Simulation summary

Calculations on O6 Sb2 Sn1 (#146) with PBEsol yield a computed VBM–CBM gap of 1.35 eV.
With MS2, we obtain for an atomically thin sheet of S2 Se1 Sn2 Te1 a density of states N(E) averaged over approximately E<sub>F</sub> ± 0.2 eV of 0.167 states/eV per atom.
Calculations on gamma-iron with PBE (remark: not the ground state; doubtful) yield a mean atomic volume of 10.5 Å³ per atom. When it is measured, the volume is 11.58 Å³/atom (diffraction).
Calculations on C3 Ta2 Ti1 (#164) ((11-20) plane strained biaxially by -1.5%) with PBE yield a unit-cell parameter a of 3.113 angstrom, a cell length c of 7.545 angstrom, a density of 11.56 g/cm³, an average nearest-neighbour interatomic distance of 2.177 angstrom, a shortest C–neighbor distance in the first coordination shell of 2.162 angstrom and a maximum distance from C to its first-shell neighbors of 2.231 angstrom.